Computed values

SrRu2B2 (I4/mmm) | r2SCAN | atomic volume 16.8 Å³ per atom
Na<sub>2</sub>Ge<sub>2</sub>Si<sub>2</sub>O<sub>7</sub> (P-3, trigonal) | r2SCAN+rVV10 | atomic volume 12.9 Å³ per atom
TaIr (P4/mmm, tetragonal) | r2SCAN | atomic volume 15.8 Å³ per atom; vs observed: TaIr (Pmma): volume 15.47 Å³/atom (diffraction)
Cs2LiTlF6 (C2/m) | r2SCAN | atomic volume 18.0 Å³ per atom
cubic double perovskite barium magnesium tungstate | r2SCAN+U | atomic volume 13.4 Å³ per atom; vs observed: volume 13.35 Å³/atom (diffraction)
Cs<sub>2</sub>Au (Cmcm, orthorhombic) | r2SCAN | atomic volume 60.4 Å³ per atom
Ta<sub>2</sub>Pt<sub>3</sub>Se<sub>8</sub> (Pbam, orthorhombic) | r2SCAN | atomic volume 23.3 Å³ per atom
Zr<sub>4</sub>Ti<sub>3</sub>GeO<sub>16</sub> (P1, triclinic) | r2SCAN | atomic volume 10.8 Å³ per atom
LiWO2N (Cc) | r2SCAN+rVV10 | atomic volume 10.4 Å³ per atom
bütschliite K<sub>2</sub>Ca(CO<sub>3</sub>)<sub>2</sub> | HSE06 | atomic volume 14.0 Å³ per atom; vs observed: volume 13.80 Å³/atom (diffraction)
Li<sub>4</sub>MnRh<sub>6</sub>P<sub>6</sub> (Im-3m, cubic) | r2SCAN | atomic volume 13.7 Å³ per atom
NaMnZnGe<sub>2</sub> (P4/nmm, tetragonal) | r2SCAN | atomic volume 18.9 Å³ per atom
RbSbO<sub>3</sub> (Pm-3m, cubic) | HSE06 | atomic volume 12.9 Å³ per atom
Y<sub>2</sub>PtSe<sub>2</sub> (P-3m1, trigonal) | r2SCAN | atomic volume 28.9 Å³ per atom
SrPb<sub>2</sub>N<sub>2</sub> (P-3m1, trigonal) | r2SCAN | atomic volume 21.1 Å³ per atom
ordered CsHg<sub>2.5</sub>Cd<sub>0.5</sub> (Cmcm, orthorhombic) | r2SCAN+rVV10 | atomic volume 38.7 Å³ per atom
NaIn<sub>2</sub> (P6<sub>3</sub>/mmc, hexagonal) | r2SCAN | atomic volume 26.5 Å³ per atom
Li<sub>5</sub>Ta<sub>5</sub>W<sub>3</sub>O<sub>24</sub> (R3, rhombohedral) | r2SCAN | atomic volume 11.3 Å³ per atom
Ti<sub>2</sub>Ni<sub>3</sub>Ge (P6<sub>3</sub>/mmc, hexagonal) | r2SCAN | atomic volume 12.8 Å³ per atom
Na<sub>2</sub>MgSn (P6<sub>3</sub>/mmc, hexagonal) | r2SCAN+rVV10 | atomic volume 27.2 Å³ per atom; vs observed: volume 27.85 Å³/atom (293 K, diffraction)
LaBi<sub>2</sub>Te<sub>2</sub>I<sub>5</sub> (P2<sub>1</sub>/m, monoclinic) | HSE06+D3 | atomic volume 37.7 Å³ per atom
TcRu<sub>2</sub> (P6<sub>3</sub>/mmc, hexagonal) | r2SCAN | atomic volume 13.7 Å³ per atom
beta-Na2ThF6 | r2SCAN+rVV10 | atomic volume 12.8 Å³ per atom
La<sub>5</sub>Ru<sub>2</sub> (C2/c, monoclinic) | r2SCAN | atomic volume 30.1 Å³ per atom